Compound; Space group; Case; experiment; Functional; Remark; Atomic volume [Å^3/atom]
triclinic Hf4CN2; P1; P1 order with 75% unlike pairs; -; PBEsol; -; 13
triclinic BiSe2; P-1; at 1 GPa; -; PET-OMat-S+D3(BJ) (machine-learned potential); -; 27
orthorhombic N2O; Pnma; -; -; r2SCAN+D3(BJ); -; 14
hexagonal NiWSb2; P63/mmc; -; -; LDA; -; 18
orthorhombic SrPdSn4; Cmcm; -; -; PBEsol; -; 25
tetragonal FeIr2Al4; I4/mmm; -; -; MACE-MPA-0 (machine-learned potential); -; 15
orthorhombic Pd2B; Pnnm; +2.25% biaxial strain in the (001) plane; unstrained Pd2B (Pnnm): volume 12.47 Å³/atom (diffraction); PBEsol; -; 13
CdTiGa2; P4/mmm; -; -; WC; -; 17
orthorhombic Ba2CuP2; Cmc21; -; -; r2SCAN; -; 29
UAsTe; P4/nmm; -; volume 25.36 Å³/atom (diffraction); HISS; -; 25
hexagonal Ti3VAl2N2; P-6m2; -; -; MACE-MPA-0 (machine-learned potential); -; 13
BaSrNb4O12; P2/m; +2.4% biaxial strain in the (100) plane; -; PBEsol; -; 14
tetragonal PtAg3; I4/mmm; -; -; HSE06; -; 17
monoclinic Sb2AsTe; C2/m; -; -; PET-MAD-S 1.6 (machine-learned potential); doubtful; 28
Ti3V2N4; C2/m; at 16 GPa; -; PET-MAD-S 1.6 (machine-learned potential); -; 9
tetragonal CoAu5; P4/mmm; +1.5% biaxial strain in the (001) plane; -; MACE-MPA-0 (machine-learned potential); -; 17
tetragonal Zr6In2N; P4/mmm; +1% uniaxial strain along [110]; -; r2SCAN; -; 20
beta-cristobalite SiO2; I-42d; -; SiO2 (P3121): volume 12.58 Å³/atom (diffraction); r2SCAN; -; 15
C3H6N10Se3; P1; at 2 GPa; -; r2SCAN+D3(BJ); -; 11
hexagonal HfPdSb; P-62m; -; -; r2SCAN; -; 19
B7N4P3; I-4m2; -; -; r2SCAN; -; 8
monoclinic Co3PtCu4; P2/m; -0.8% biaxial strain in the (001) plane; -; PET-OMat-S (machine-learned potential); -; 12
orthorhombic AgAlO2; Pna21; +0.5% biaxial strain in the (001) plane; unstrained AgAlO2 (Pna21): volume 12.73 Å³/atom (diffraction); r2SCAN; -; 13
orthorhombic CaCd; Pnma; -; -; LDA; doubtful: it relaxed to a cell whose proportions differ from the given one's by over 8%; 27